When BaMgF₄ in Cmcm, No. 63 is calculated with HSE06 hybrid DFT, the calculated band gap is 9.41 eV. As measured, BaMgF4 (Cmc21) has an optical gap of 9.5 eV (absorption onset from transmission and excitation spectra).

We ran HSE06 hybrid DFT on K2Ag2GeSe4 in P2/c and found that its calculated band gap is 2.04 eV. As measured, K2Ag2GeSe4 (orthorhombic) has a band gap of 2.0 eV.

When Rb₃Cr₄F₁₂ in P1, No. 1 is calculated with r2SCAN+U, the calculated band gap is 0.34 eV.

We ran r2SCAN meta-GGA on Heusler Ni₂HfAl in Fm3̄m, No. 225 and found that its calculated band gap is 0.00 eV. When it is measured, the band gap is 0 eV (Heusler, a metal, no gap).

We ran r2SCAN+rVV10 on Ca₂CdSb₂ in Cmc2₁, No. 36 and found that its calculated band gap is 0.58 eV.

We ran HSE06 hybrid DFT on Ca₂TiTcO₆ in P2₁/c, No. 14 and found that its calculated band gap is 2.05 eV.

When NaIn₃Te₄ in I422, No. 97 is calculated with HSEsol, the calculated band gap is 1.47 eV.

When SrCd2As2 in P-3m1 is calculated with HSE06 hybrid DFT, the calculated band gap is 0.87 eV.